According to DFT (PBEsol), Ba2SnZrO6 (P4/mmm, #123) has a wavenumber of the lowest-lying optical phonon at the Brillouin zone centre (negative if imaginary) of 83.33 cm-1.

At the DFT-LDA level, GeBi2Sb2Te7 (P-3m1, #164) shows a Hill shear modulus of 29.15 GPa, an E_VRH of 71.62 GPa, a single-crystal elastic constant C11 of 89.54 GPa, a single-crystal elastic constant C12 of 20.03 GPa, a single-crystal elastic constant C13 of 30.32 GPa and a single-crystal elastic constant C33 of 59.06 GPa.

According to hybrid DFT (HSE06), ordered Cd0.75Zn0.25S0.75Se0.25 (R3m, #160) (+2.4% biaxial strain in the (10-10) plane) has a calculated lowest direct band-gap energy E_dir of 1.966 eV.

As measured, unstrained MgSiN2 (Pna21) has a static permittivity of 9.5 (powder). According to DFT (PBE), MgSiN2 (R3m) (+3% biaxial strain in the (0001) plane) (remark: doubtful) has an ε(0) of 11.

According to Stillinger-Weber (force field), Hg6ZnS7 (I-4m2, #119) has a Hill shear modulus of 22.10 GPa, an E_VRH of 60.06 GPa, a single-crystal elastic constant C11 of 109.8 GPa, a single-crystal elastic constant C12 of 47.21 GPa, a single-crystal elastic constant C13 of 57.83 GPa and a single-crystal elastic constant C33 of 94.26 GPa.

According to DFT (PBE), Mo4Cr4CN7 (P3m1, #156) (-1% biaxial strain in the (0001) plane) (remark: doubtful) has a lattice parameter along the a axis of 2.756 Å, a unit cell dimension c of 21.90 Å, a D_calc of 8.089 g/cm³, an average nearest-neighbor distance ⟨dNN⟩ of 2.070 Å, a minimum distance from Cr to its nearest neighbors of 2.023 Å and a maximum distance from Cr to its first-shell neighbors of 2.061 Å.

When BaTiO3 (Pm-3m) is measured, the Young's modulus is 120 GPa (cubic, ceramic, above Tc). When BaTiO3 (P4mm) is measured, the shear modulus is 38 GPa (ceramic, 298 K, about 99% dense, ultrasonic), the Poisson's ratio is 0.31 (ceramic, density 5.5 g/cm3) and the longitudinal speed of sound is 5.65 km/s (density 5.5 g/cm3). At the DFT (PBEsol) level, cubic BaTiO3 (Pm-3m, #221) shows a Hill shear modulus of 116.7 GPa, an E_VRH of 287.9 GPa, a ΔE relative to Amm2 of 4.16 meV per atom, a Voigt-Reuss-Hill Poisson ratio ν_VRH of 0.234 and an aggregate compressional wave velocity VP of 7.367 km s⁻¹.

At the DFT (PBE) level, ordered Ga0.5Al0.5N (P3m1, #156) (-2% biaxial strain in the (0001) plane) (remark: without LO-TO splitting) shows a maximum zone-center phonon frequency (no LO-TO splitting) of 772 cm-1.

At the CHGNet 0.3.0+D3(BJ) (machine-learned potential) level, 19H-SiC (P3m1, #156) (-2.4% biaxial strain in the (0001) plane) shows a ΔE vs. the undeformed cell of 14.36 meV per atom and an average in-plane stress (tensile positive) of -8.831 GPa.

At the DFT (PBEsol) level, AgCuAl (P3m1, #156) (+2.4% uniaxial strain along [0001]) shows a density of states within about 0.2 eV of the Fermi energy of 0.306 states/eV per atom, an average electron speed at the Fermi level of 9.344 10⁵ m/s and a σ (uniaxial, tension positive) of 3.735 GPa.

At the hybrid DFT (HSE06) level, La2ScAlO6 (I4/m, #87) (+3% biaxial strain in the (001) plane, other dimensions held) shows a calculated bandgap energy of 5.0 eV.

According to PBE+D3(BJ), SbSI (P2_1/m, #11) (-1.5% uniaxial strain along [100]) (remark: doubtful: the cells may differ in a second way, such as a distortion that only some of them made, so their differences needn't come from the stated change) has a minimum distance from I to its nearest neighbors of 3.116 Å and a maximum distance from I to its first-shell neighbors of 3.365 Å.

Experiment gives unstrained GaP (F-43m) a volume of 20.24 Å³/atom (diffraction). According to DFT (PBE), 2H-GaP (+1.2% uniaxial strain along [11-20]) has an atomic volume of 21 Å³ per atom.

According to DFT (PBE), Ti2Nb2Co5Ni (P4/mmm, #123) (+1.5% uniaxial strain along [110], other dimensions held) has a net spin moment of 0.4 Bohr magnetons per atom.

At the DFT (PBEsol) level, Mg2CdZn3Se6 (P3m1) (+1% biaxial strain in the (11-20) plane) shows an atomic volume of 25 Å³ per atom.

According to DFT (PBE), La2YSc3O9 (P-3m1, #164) has a hole effective mass mh* harmonically averaged over directions of 1.100 m_0.

According to MACE-MPA-0 (machine-learned potential), RuCo2NiSi8 (Cm) (+1.5% shear strain between [010] and [001]) has a ΔE vs. the undeformed cell of 0.513 meV per atom and a shear stress component of 0.806 GPa.

At the DFT (PBEsol) level, FeCo2Cu (P4/mmm) (on the lattice of FeCo2Pd) shows a net spin moment of 1.5 Bohr magnetons per atom.

According to r2SCAN+D4, ordered AgIn0.5Ga0.5O2 (P2/m, #10) has an elastic Debye temperature θD of 326.9 K.

According to DFT (r2SCAN), AgCrO2 (C2/m, #12) (+1.5% biaxial strain in the (010) plane) has a net spin moment of 0.0 Bohr magnetons per atom.

At the MACE-MPA-0 (machine-learned potential) level, Al6PAs5 (P3m1, #156) shows a Hill shear modulus of 35.18 GPa, an E_VRH of 92.85 GPa, a single-crystal elastic constant C11 of 133.1 GPa, a single-crystal elastic constant C12 of 66.12 GPa, a single-crystal elastic constant C13 of 52.88 GPa and a single-crystal elastic constant C33 of 163.3 GPa.

According to PET-MAD-S 1.6 (machine-learned potential), WCuAl4 (Cmme, #67) has a bulk modulus K of 100 GPa.

According to MACE-MPA-0 (machine-learned potential), HfZr2SnS8 (I-4, #82) has an atomic volume of 21 Å³ per atom.

At the DFT (r2SCAN) level, VCoSi (F-43m, #216) (+2% biaxial strain in the (001) plane) (remark: without LO-TO splitting) shows a maximum zone-center phonon frequency (no LO-TO splitting) of 375 cm-1.

At the DFT (PBE) level, ordered EuS0.5Te0.5 (P4/mmm, #123) shows a D_calc of 6.390 g/cm³, an average nearest-neighbor distance ⟨dNN⟩ of 3.109 Å, a lattice parameter along the a axis of 4.397 Å, a unit cell dimension c of 6.231 Å and an average Eu-site bond length (6 nearest neighbors) of 3.111 Å.

In the lab, Sb (R-3m) shows a volume of 30.20 Å³/atom (diffraction). According to PET-OMat-S (machine-learned potential), Sb (Cmmm, #65) has an atomic volume of 30 Å³ per atom.

At the MACE-MPA-0 (machine-learned potential) level, ordered Al1.5Ga0.5S3 (R3, #146) (+0.75% uniaxial strain along [0001]) shows an atomic volume of 18 Å³ per atom.

According to DFT (PBE), PtCrO2 (C2/m, #12) has a net spin moment of 0.0 Bohr magnetons per atom.

According to DFT (PBE), HfZrMo2O8 (C222) has a heat of formation of -2.6 eV/atom.

According to DFT (r2SCAN), ordered CdS0.8Se0.2 (Cm, #8) (+1% biaxial strain in the (010) plane) has a hole effective mass mh* harmonically averaged over directions of 0.344 m_0, a ΔE vs. the undeformed cell of 1.192 meV per atom and an average in-plane stress (tensile positive) of 0.868 GPa.

In the lab, Si3N4 (amorphous) shows an electron mass of 0.5 m_e (film, approximate value). According to SCAN, beta-Si3N4 (P63/m) (+0.75% biaxial strain in the (11-20) plane) has an electron band mass of 0.49 m_0.

Experimentally, Co (Fm-3m) has a bulk modulus of 187 GPa (fcc). According to DFT (r2SCAN), face-centered cubic Co has a bulk modulus K of 206 GPa.